## TiPtAl5 in P4/mmm, Si substituting for Al (12-fold site), 1 in 20
r2SCAN results
unit-cell edge length a: 4.166 Å
c-axis length: 6.550 Å
⟨d⟩ from the doped site to its 12 NNs: 2.824 Å
change in cell volume per atom: -0.577 %

## Ga₄TeSeS₂, As dopant on a Se site in a sheet, site fraction 1/4
r2SCAN results
remark: doubtful
E_vac − E_VBM: 5.60 eV

## scheelite strontium tungstate, Pt dopant on a W site, 25% Pt substitution
HSE06 results
calculated widest gap in the density of states around EF: 1.900 eV
calculated energy separation between the highest filled and lowest empty states: 1.900 eV
total spin moment ms of the cell: 2 μB
highest spin magnetic moment among all atomic sites: 0.514 μB

## AgLa₃SiSe₇ in P6₃, S dopant on a Se site (site 1 of 3), site fraction 1/28
r2SCAN results
unit-cell edge length a: 10.89 Å
c-axis length: 6.081 Å
mean distance between the dopant and the closest atom: 2.110 Å
change in cell volume per atom: -0.449 %

## Sc4ZrAg5 in P4/mmm, (110) surface, 4.7 Å film
HSE06 results
calculated electronic band gap: 0.00 eV

## Nb₂Hf₂CN₂ in Imm2, (010) surface plane, 11.1 Å thick film
HSE06 results
calculated electronic band gap: 0.00 eV

## Al₂Pt₅Mg in I4/mmm, (100) surface plane, 4.0 Å thick film
r2SCAN results
work function φ: 4.66 eV

## K3Au3As2 in R-3m
r2SCAN results
average electron effective mass: 0.27 m_e

## Cd₂Ge₂P₃As in C2, C dopant on an As site, site fraction 1/4
HSE06 results
calculated widest gap in the density of states around EF: 1.420 eV
calculated energy separation between the highest filled and lowest empty states: 0.000 eV

## SnIn₂GeTe₄ in P2/m
HISS results
N(E) within ~0.4 eV of EF: 0.326 states/eV per atom

## Y₂CaSe₄ in Imma, P dopant on a Se site (4-fold site), site fraction 1/32
optPBE-vdW results
remark: doubtful: it includes the strain energy of another functional's geometry
substitutional energy: 2.56 eV

## Ga₃Ta₅ in I4/mcm
r2SCAN results
unit-cell edge length a: 10.21 Å
c-axis length: 5.098 Å
D_calc: 13.94 g/cc
average nearest-neighbor distance: 2.666 Å
shortest interatomic distance: 2.549 Å
experimental value: a = 10.22, c = 5.112 Å (single crystal, 293 K, single-crystal X-ray diffraction)